We ran DFT-HSE06 on Sn2H2Cl4 (P2_1/c, monoclinic) ((001) in-plane biaxial strain of -1%) and found that its calculated smallest direct gap is 4.367 eV. We ran N12-SX on an ultrathin sheet of PbFI (uniaxially strained in-plane by +2%, normal to a shortest lattice vector) and found that its calculated smallest direct gap is 3.623 eV, its energy relative to the unstrained cell is 1.147 meV/atom and its uniaxial stress, positive in tension is 0.875 N/m. When Pb3CdSnTe5 (R3m) (+1.6% biaxial strain in the (0001) plane) is calculated with DFT-PBEsol, the calculated smallest direct gap is 0.454 eV. We ran DSH on ScInTeS5 (P1, triclinic) (lattice fixed to that of InGaTeS5) and found that its calculated smallest direct gap is 2.636 eV. When the magnesium gallium vanadium oxide Mg2GaVO6 (R3, rhombohedral) is calculated with GW (G₀W₀@HSE06), the calculated smallest direct gap is 4.304 eV. We ran MN15-L on Li2Ta2SeS3 (P3m1) and found that its calculated smallest direct gap is 1.520 eV. When C4H6O2 (Fdd2, orthorhombic) is calculated with HSEsol, the calculated smallest direct gap is 6.333 eV. When ordered Al0.5Ga1.5Ge2O7 (P1, triclinic) is calculated with HSE12s, the calculated smallest direct gap is 5.329 eV. We ran DFT-HSE06 on RbCdCl2Br (P4/mmm, tetragonal) and found that its calculated smallest direct gap is 3.239 eV, its shear modulus (Hill average) is 13.59 GPa, its Young's modulus (Hill average) is 35.56 GPa, its elastic constant C11 is 57.18 GPa, its elastic constant C12 is 20.17 GPa and its elastic constant C13 is 17.71 GPa. We ran DFT-HSE06 on hexagonal zinc telluride (P6_3mc, hexagonal) ((11-20) in-plane biaxial strain of +1.5%) and found that its calculated smallest direct gap is 1.966 eV, its hole mass (harmonic mean over directions) is 0.290 m_e, its energy relative to the unstrained cell is 3.097 meV/atom and its mean in-plane stress, positive in tension is 1.349 GPa. Experimentally, ZnTe (P63mc) has a band gap of 2.3 eV (nanostructure, micro-photoluminescence of single nanowires at room temperature). Experimentally, unstrained ZnTe (zincblende, F-43m) has a hole mass of 0.68 m_e (300 K). When Y4AlSiNO8 (P21/c) is calculated with r2SCANh, the calculated smallest direct gap is 5.292 eV. When rock-salt rubidium fluoride (Fm-3m, cubic) (uniaxial [110] strain of +2%) is calculated with GW (G₀W₀@PBEsol), the calculated smallest direct gap is 9.113 eV. Measurements on unstrained RbF (rock salt, Fm-3m) find a band gap of 10.3 eV (mostly low-temperature values). When 2H-PbI2 (P-3m1) is calculated with GW (G₀W₀@LDA), the calculated smallest direct gap is 3.243 eV. In the lab, it shows a band gap of 2.5 eV. When C16Co2F24Se8 (P-1) (on the lattice of C16Co2F24S8) is calculated with DFT-HSE06 (remark: doubtful: the run may have ended in a false, metastable or unconverged electronic or spin state), the calculated smallest direct gap is 1.011 eV and the largest spin moment on one atom is 0.020 μB. When the sodium thorium antimonide Na2ThSb2 (P-3m1, trigonal) is calculated with DFT-HSE06, the calculated smallest direct gap is 1.602 eV. We ran DFT-r2SCAN on ordered Rb1.5Na0.5AuAs (Pm, monoclinic) and found that its calculated smallest direct gap is 1.135 eV. We ran DFT-r2SCAN on InAl5P2As4 (P3m1, trigonal) ((0001) in-plane biaxial strain of -0.5%) and found that its calculated smallest direct gap is 1.696 eV. When a sheet of HfSn2S6 is calculated with HSE06@PBE, the calculated smallest direct gap is 2.442 eV. When ordered MgSn0.5Si0.5As2 (I-4, tetragonal) ((100) in-plane biaxial strain of -1%) is calculated with mTASK, the calculated smallest direct gap is 2.547 eV. When tungsten(IV) selenide (WSe2) (P-6m2, hexagonal) (at p = 8 GPa) is calculated with DFT-HSE06, the calculated smallest direct gap is 2.325 eV. Measurements on WSe2 (P63/mmc) at ambient pressure find a smallest direct gap of 1.62 eV (spectroscopic ellipsometry). When the strontium lead magnesium hydride SrPbMgH6 (P3m1, trigonal) is calculated with WC, the calculated smallest direct gap is 1.968 eV. We ran DFT-HSE06 on ordered SrS0.2Se0.8 (Immm, orthorhombic) and found that its calculated smallest direct gap is 3.311 eV. We ran DFT-r2SCAN on LiNbO3-type magnesium titanium trioxide (R3c, rhombohedral) ((0001) in-plane biaxial strain of +1%) and found that its calculated smallest direct gap is 4.027 eV. As measured, unstrained MgTiO3 (R-3) has a band gap of 3.7 eV (298 K). We ran DFT-HSE06 on ZnCdHg4S2Se4 (Cm) (+4.5% biaxial strain in the (100) plane) and found that its calculated smallest direct gap is 0.404 eV. We ran CAM-B3LYP on GaAlNP (Pmn2_1, orthorhombic) and found that its calculated smallest direct gap is 3.308 eV and its median energy of the optical transitions is 9.155 eV. When Pb3ZnTaNbO9 (P3m1, trigonal) is calculated with evGW0@r2SCAN, the calculated smallest direct gap is 4.289 eV. We ran RS-DDH on Cu2ZnBr2I2 (P1, triclinic) and found that its calculated smallest direct gap is 3.318 eV. We ran DFT (LDA) on PtSi2O4 (P2_1/c, monoclinic) (uniaxial [100] strain of -1%) and found that its calculated smallest direct gap is 0.666 eV. We ran DFT-HSE06 on AgC2N3 (Pnma) (-1.2% biaxial strain in the (100) plane) and found that its calculated smallest direct gap is 5.024 eV. When Bi2Te3 (P-3m1) (+2% biaxial strain in the (0001) plane, other dimensions held) is calculated with PBEsol+D3(BJ), the calculated smallest direct gap is 0.548 eV. When unstrained Bi2Te3 (R-3m) is measured, the smallest direct gap is 0.18 eV. When MgLi2SiS4 (I-42m, tetragonal) is calculated with DD-r2SCANH, the calculated smallest direct gap is 5.349 eV. When germanium carbide (GeC) (P3m1, trigonal) is calculated with DFT-HSE06, the calculated smallest direct gap is 4.329 eV.